[r2SCAN+rVV10] VNi₆Al (P4/mmm): volume = 10.8 Å³/atom
[TDDFT on the F centre (PBE0, in an embedded cluster)] Rb₂CaF₄ (I4/mmm): mean energy of the F centre's absorption band by TDDFT = 3.00 eV, photon energy of the lowest part of the F centre's band by TDDFT = 2.75 eV, splitting of the F centre's band by TDDFT = 0.75 eV
[r2SCAN] BiAsS₃ (Pna2₁), (201) facet: surface energy = 0.30 J/m2
[r2SCAN] Mn₃FeCo₄ (P4/mmm), (104) facet: surface energy = 2.48 J/m2
[r2SCAN] Mg₂RhCu₃ (R3̄m), (213̄1) facet: work function = 3.95 eV
[r2SCAN] Nb₄NiSi (P4/mcc), (102) facet, spin-unpolarized: work function = 3.82 eV
[r2SCANh] CdCo₇B₁₆O₃₂ (C2): theoretical band gap with spin-orbit coupling = 3.19 eV, density = 4.51 g/cm³, energy above competing phases = 57 meV/atom
[r2SCAN+U+rVV10] Ti₂V₄O₉ (P3̄c1): theoretical least direct gap = 0.99 eV
[r2SCAN] Sc₃Sn (P6₃/mmc): volume = 22.8 Å³/atom
[r2SCAN] Ta4CN3 (Pm-3m), (100) surface: surface energy = 1.25 J/m2
[G0W0 from r2SCAN] KBS₂ (R3̄c), start: r²SCAN: least direct gap by G0W0 from r2SCAN = 4.97 eV, excess of the least direct gap over the band gap by G0W0 from r2SCAN = 0.00 eV
[r2SCAN+rVV10] BiZrO₄ (P1̄), (011̄) facet (remark: about 0.4 eV less on a face of like energy): semilocal electron affinity = 4.83 eV, semilocal ionisation energy = 6.15 eV
[r2SCAN+rVV10] B2 FeCo (Pm3̄m): bulk modulus = 208 GPa [measured: bulk modulus = 188 GPa (300 K)]
[HSE06] SrTi(BO₃)₂ (R3̄): theoretical band gap = 4.88 eV
[r2SCAN+rVV10] CaGa(HPO₄)(PO₄)·2H₂O (P2₁): magnetic moment = 0.00 μB/atom
[r2SCAN] ZrPd₂Cu (I4/mmm): bulk modulus = 172 GPa
[HSE06] Zn₄O(AsO₄)₂ (P2₁/c): theoretical least direct gap = 3.80 eV
[r2SCAN+U] Fe₇Ti₃O₁₅ (Cc), (010) facet: adsorption energy of CO on a metal or metalloid ion = -0.70 eV
[r2SCAN+rVV10] LaYbSe₃ (Cmcm): density = 6.81 g/cm³, energy above competing phases = 34 meV/atom, cohesive energy = 5.05 eV/atom, states at Fermi level = 0.30 per eV per atom
[an optimally tuned hybrid (PBE-based, with a spin-orbit correction)] Sc₆WO₁₂ (R3̄): theoretical excess of the least direct gap over the band gap, by the optimally tuned hybrid = 0.07 eV
[r2SCAN] Ti₄Cu₂In₅ (P2/m), (101̄) facet (remark: on (10−1), nearest to Ti): barrier to splitting gaseous CO2 in r2SCAN = 0.259 eV
[r2SCAN] La2(CN2)3 (C2/m), (100) surface: ionization potential = 5.20 eV
[the study of a defect (r2SCAN, against HSE06's band edges, with one trapped carrier's self-interaction removed)] MgGaAlO₄ (P4₁22), vacant Al site: defect's formation energy in mid-gap, under the growth that favours it = 4.44 eV
[r2SCAN] Zr₂TiN₂ (Immm): shear modulus = 80 GPa, Young's modulus = 212 GPa